LDA predicts that rutile TiO2 (P4_2/mnm, #136) has an average volume per atom of 10.0 Å³ per atom. When it is measured, the volume is 10.39 Å³/atom (300 K, diffraction).

r2SCAN gives a nanosheet of WVSe3S a density of states within about 0.4 eV of the Fermi energy of 0.418 states/eV per atom and a ΔE_mix vs. isostructural 2D WVS4 and 2D WVSe4 of 7.865 meV/atom.

LDA gives a (110)-oriented Ti2ZrCN2 surface (I4mm, #107) (6.5 Å film) a WF of 3.43 eV.

PBE gives a (100)-oriented Ru2PSb surface (Pmn2_1, #31) (9.4 Å film) a surface energy of 1.15 J/m².

PBEsol gives a germanium atom occupying a gallium lattice site (Ge_Ga) in GaAlO3 (R32, #155) (12.5% Ge) an a-axis length of 4.915 Å, a c-axis lattice parameter of 13.27 Å, a mean distance between the dopant and its 6 nearest neighbours of 2.072 Å and a relative change in volume per atom of 1.182 %.

r2SCAN gives a neutral vacancy on the oxygen sublattice (V_O) (site 5 of 5) in SiO2 (C2, #5) (24-atom cell) a computed widest band gap in the vicinity of the Fermi level of 5.817 eV and a computed energy gap between occupied and unoccupied states of 5.817 eV. In the lab, undoped SiO2 (phase not stated) shows a band gap of 9.0 eV (indirect).

TPSS gives a sheet of 3R-MoSe2 (R3m) (1 layer) an electron affinity χ of 3.79 eV.

LDA gives a (0001)-oriented Hf3Sb surface (P6_3/mmc, #194) (10.3 Å film) a computed bandgap energy of 0.00 eV.

LDA predicts that a (111)-oriented Ag3Pt surface (Pm-3m, #221) (4.6 Å film) has a computed bandgap energy of 0.00 eV.

PBEsol+D3 gives a neutral N-on-Li antisite in LiNO3 (R-3c) (40-atom cell) a computed widest band gap in the vicinity of the Fermi level of 1.383 eV and a computed energy gap between occupied and unoccupied states of 0.224 eV.

PBE predicts that elpasolite Cs2NaInCl6 has a computed bandgap energy of 3.12 eV. In the lab, Cs2NaInCl6 (Fm-3m) shows an optical gap of 4.9 eV (powder, UV-vis absorption).

PET-OMat-S (machine-learned potential) predicts that the (010) surface of ZrGe2 (Cmcm) (7.4 Å film) has a surface energy of 1.15 J/m².

HSE06+D3(BJ) gives a (110)-oriented rock-salt SrTe surface (Fm-3m, #225) (14.0 Å film) an electron affinity χ of 2.39 eV. When SrTe (Fm-3m) is measured, the electron affinity is 2.4 eV (temperature dependence of conductivity and thermionic emission).

HSE06 predicts that a nanosheet of GeSb2Se2Te2 (R3m, #160) (2 layers) (remark: doubtful) has a VBM depth below vacuum of 4.83 eV.

PET-OMat-S (machine-learned potential) gives Ti3Zr2N5 (C2/m, #12) an E_form of -1.74 eV/atom.

r2SCAN gives Sn3S2Se4 (C2/m, #12) a computed bandgap energy of 1.11 eV.

r²SCAN+rVV10 gives a (001)-oriented MoPt2-type VPt2 surface (16.9 Å film) (remark: doubtful: it includes the strain energy of another functional's geometry) a surface energy of 2.80 J/m².

rSCAN predicts that a zinc atom occupying an aluminum lattice site (Zn_Al) in AlB2P3 (P3m1, #156) (1 in 4) (remark: doubtful: it includes the strain energy of another functional's geometry) has an energy of substitution of 0.41 eV.

LDA gives a (001)-oriented fcc Ni surface (3.5 Å film) a net spin moment of 0.72 Bohr magnetons per atom.

r2SCAN predicts that a selenium atom occupying a chlorine lattice site (Se_Cl) in sylvite (KCl) (1 in 16) has a total spin moment per cell of 1 Bohr magnetons and a max. atomic spin moment m_s of 0.720 Bohr magnetons.

PBE gives Bi substituting for Ge (site 1 of 3) in Ge3SiO8 (P2) (1 in 6) (remark: doubtful) a total spin moment per cell of 0.255 Bohr magnetons and a max. atomic spin moment m_s of 0.058 Bohr magnetons.

PBE gives a silicon atom occupying a nitrogen lattice site (Si_N) in Ga2Al2NP3 (C2, #5) (1 in 4) an a-axis length of 11.91 Å, a b-axis length of 5.298 Å, a c-axis lattice parameter of 5.303 Å, a mean distance between the dopant and its 4 nearest neighbours of 2.376 Å and a relative change in volume per atom of 4.556 %.

PBE gives a (100)-oriented rutile WO2 surface (5.0 Å film) a WF of 6.22 eV. In the lab, WO2 (P21/c) shows a work function of 4.95 eV.

LDA gives a (111)-oriented beta-PbF2 surface (10.4 Å film) (remark: doubtful: it includes the strain energy of another functional's geometry) a surface energy of 0.34 J/m².